Calculated properties

compound & space group & case & experimental value & method & remark & result \\
\hline
monoclinic C4SrZr & C2/m & - & - & DFT (PBEsol) & without LO-TO splitting & highest zone-center phonon frequency 1613 cm-1 \\
hexagonal Co3GaZr2 & P63/mmc & - & - & DFT (PBE) & - & formation energy -0.43 eV/atom \\
tetragonal ordered WGe0.5Si1.5 & I41md & under uniaxial strain of -1% in the [001] direction & - & r²SCAN+rVV10 & doubtful & density of states within about 0.4 eV of the Fermi level 0.112 states/eV per atom \\
rhombohedral ordered Mg0.5Zn0.5O & R3m & (0001) plane strained biaxially by -1.2% & - & rigid-ion Morse (force field) & - & energy relative to the unstrained cell 2.546 meV/atom; mean in-plane stress, positive in tension -2.897 GPa \\
SnSiC2 & P3m1 & -2.4% biaxial strain in the (0001) plane & - & DFT (PBE) & - & volume 12.8 Å³/atom \\
trigonal HgPbSe2 & P3m1 & - & - & r2SCAN meta-GGA & without LO-TO splitting & highest zone-center phonon frequency 167 cm-1 \\
rhombohedral Hf3N5V2 & R-3m & under uniaxial strain of +3% in the [0001] direction & - & DFT (PBE) & - & mean transverse strain -1.137 % \\
monoclinic La4O9Y2 & C2/m & (001) plane strained biaxially by +3% & - & DFT (PBE) & - & calculated smallest direct gap 3.960 eV \\
TiWSi4 & Amm2 & -1.2% uniaxial strain along [001] & - & DFT (PBEsol) & - & density of states within about 0.2 eV of the Fermi level 0.513 states/eV per atom; energy relative to the unstrained cell 1.321 meV/atom; uniaxial stress, positive in tension -2.796 GPa \\
rhombohedral Li2NbO6Os & R3 & (0001) plane strained biaxially by -1.6% & - & r2SCAN meta-GGA & - & net magnetic moment 0.30 μB/atom \\
monoclinic HfS8Sn3 & C2/m & - & - & PBE+D3(BJ) & - & volume 22.4 Å³/atom \\
tetragonal ordered PbZr0.5Ti0.5O3 & P4mm & - & - & PET-MAD-S 1.6+D3(BJ) (machine-learned potential) & - & volume 13.5 Å³/atom \\
cubic CoCuNb6 & Pm-3 & under uniaxial strain of -0.8% in the [001] direction & - & r2SCAN meta-GGA & - & volume 16.3 Å³/atom \\
chalcopyrite CdSnAs2 & I-42d & - & a = 6.089, c = 11.925 Å (chalcopyrite, 298 K), density = 5.72 g/cm³ (chalcopyrite) & DFT (PBEsol) & - & lattice constant a 6.108 Å; lattice constant c 12.02 Å; density 5.644 g/cm³; mean distance to the nearest neighbour 2.628 Å; shortest distance from Sn to another atom 2.626 Å \\
rhombohedral ordered In0.5Al0.5N & R-3m & - & In0.5Al0.5N (alloy, wurtzite, P63mc): optical gap = 2.56 eV (film, sputtered on sapphire, degenerate n-type 10^20-10^21 cm-3, Burstein-Moss shifted) & DFT-LDA & - & calculated smallest direct gap 2.182 eV \\
hexagonal LuNi5 & P6/mmm & (11-20) plane strained biaxially by +1.2% & unstrained LuNi5 (P6/mmm): volume = 13.39 Å³/atom (diffraction) & MACE-MPA-0 (machine-learned potential) & - & volume 13.5 Å³/atom \\